Calculated properties

Calculations on In₄GaAs₂Sb₃ (R3m, No. 160) with PET-OMat-S (machine-learned potential) yield a V/N of 32.5 A^3/atom.
With PET-OMat-S (machine-learned potential), we obtain for MgZn₃SeTe₃ (Pmm2, No. 25) a V/N of 29.0 A^3/atom.
With r2SCAN+D3(BJ), we obtain for RbHS (Cmcm) (+1% biaxial strain in the (001) plane) a V/N of 25.4 A^3/atom.
With PET-MAD-S 1.6 (machine-learned potential), we obtain for CdMg₃S₂Te₂ (Pm, No. 6) ((001) biaxial strain, ε = -1.5%) a V/N of 27.8 A^3/atom.
With GGA-PBEsol, we obtain for BaAlBO₃F₂ (P6₃/m, No. 176) a V/N of 11.9 A^3/atom. Measurements on it find a volume of 12.12 Å³/atom (diffraction).
Calculations on CuAu₂NiIn (P3m1, No. 156) with SevenNet-0 (machine-learned potential) yield a V/N of 18.0 A^3/atom.
Calculations on Gd₃YIr₆Ga₂ (R3m, No. 160) with SevenNet-l3i5 (machine-learned potential) yield a V/N of 18.3 A^3/atom.
With r²SCAN, we obtain for HfNbRuZn (I4/mmm, No. 139) a V/N of 16.6 A^3/atom.
Calculations on Y₂Ni₈SnGe (Immm, No. 71) with HSEsol yield a V/N of 14.0 A^3/atom.
With r²SCAN, we obtain for Zr₂AuCu (P4/mmm, No. 123) a V/N of 18.6 A^3/atom.
Calculations on TiIr (Cmcm, No. 63) with r²SCAN yield a V/N of 14.9 A^3/atom. Experiment gives TiIr (P4/mmm) a volume of 14.74 Å³/atom (diffraction).
With r2SCAN+D3(BJ), we obtain for TiNb₅N₆ (P-62m, No. 189) a V/N of 10.3 A^3/atom.
Calculations on ordered Cd₀.₅Zn₀.₅Se (R3m, No. 160) ((0001) biaxial strain, ε = -2%) with SevenNet-l3i5 (machine-learned potential) yield a V/N of 26.1 A^3/atom.
With SOGGA11, we obtain for Cu₂Co₂PtNi (P4/mmm, No. 123) a V/N of 12.7 A^3/atom.
Calculations on MoP (Pnma) with DFT-LDA yield a V/N of 14.0 A^3/atom. Experiment gives MoP (P-6m2) a volume of 14.35 Å³/atom (diffraction).
With GGA-PBEsol, we obtain for AuSnSb (P3m1, No. 156) a V/N of 24.4 A^3/atom.